Computed values

formula; space group; system; functional; remark; average volume per atom [Å3/atom]; experiment
RbIO3; R3c; -; DFT-PBEsol; doubtful: it relaxed to a cell whose proportions differ from the given one's by over 8%; 18; RbIO3 (Pm-3m): volume 18.47 Å³/atom (diffraction)
SbRuO3; R3c; -; DFT-PBEsol; -; 11; -
ordered Zr0.5Ti0.5N; R-3m, rhombohedral; -; DFT-PBEsol; -; 11; -
ScB3As4; P-4m2; -; hybrid DFT (HSE06); -; 16; -
CoIrSrSi2; I-4m2, tetragonal; -; PET-OMat-S (machine-learned potential); -; 17; -
Ga2Mn2YC; P4/mmm, tetragonal; -; MACE-MPA-0 (machine-learned potential); -; 14; -
ordered Na0.5K0.5H; R3m, rhombohedral; -; MACE-MPA-0+D3(BJ) (machine-learned potential); -; 17; -
ordered Sn0.5Ge0.25Si0.25; R3m, rhombohedral; -; DFT (LDA); -; 27; -
RhV8; I4/mmm, tetragonal; -; HSEsol; -; 13; -
Cr2Ti; Fd-3m, cubic; -; optB86b-vdW; -; 13; Cr2Ti (P63/mmc): volume 14.05 Å³/atom (diffraction)
A15 AuV3; -; -; DFT-PBEsol; -; 14; AuV3 (Pm-3m): volume 15.57 Å³/atom (diffraction)
GaHfCo2; P4/mmm, tetragonal; +3% biaxial strain in the (001) plane; hybrid DFT (HSE06); -; 14; -
SnAg2SrSi; I4mm, tetragonal; -; SCAN+rVV10; -; 22; -
PbCsSe3; P-1, triclinic; -; PET-MAD-S 1.6+D3(BJ) (machine-learned potential); -; 37; -
NbMoCN; P21/m, monoclinic; -; r2SCAN+D3(BJ)-ATM; -; 11; -
SnMnIn; P4/nmm, tetragonal; -; MACE-MPA-0 (machine-learned potential); -; 22; -
AlTa2C MAX phase; -; -; hybrid DFT (HSE06); -; 14; -
La2Se2S; R-3m, rhombohedral; -; PET-OMat-S+D3(BJ) (machine-learned potential); -; 31; -
BaCF; C2/m, monoclinic; +1.2% biaxial strain in the (001) plane; DFT (r2SCAN); -; 22; -
Mo2Ta; P4/mmm, tetragonal; -; BEEF-vdW; -; 17; -
TlGeP; P3m1; -; optPBE-vdW; -; 27; -
ZnIrLa; P-6m2, hexagonal; -; PET-OMAD-S (machine-learned potential); -; 21; -
ordered Al0.5In0.5Zr2C; P-6m2, hexagonal; -; r2SCAN+rVV10; -; 18; -
PtAu2Sc3; P4/mmm, tetragonal; -; SevenNet-0 (machine-learned potential); -; 19; -
VCsN2; Fd-3m, cubic; -; DFT (r2SCAN); -; 18; -
rocksalt scandium(III) nitride; Fm-3m, cubic; -; DFT-PBEsol; -; 11; volume 10.94 Å³/atom (diffraction)
Co5W; P-62m, hexagonal; -; EAM (force field); -; 12; -
Al2Pt4ZrY; P-6m2, hexagonal; -; DFT (r2SCAN); -; 18; -
RuZr2Mg3; P4/mmm, tetragonal; -; DFT (LDA); -; 20; -
ordered LiCdBr0.5Cl2.5; P1, triclinic; -; DFT-PBEsol; -; 22; -
ScNaSe2; I-42d, tetragonal; -; DFT-PBEsol; -; 29; -
IrPtLaP2; I-4m2, tetragonal; -; DFT-PBEsol; -; 17; -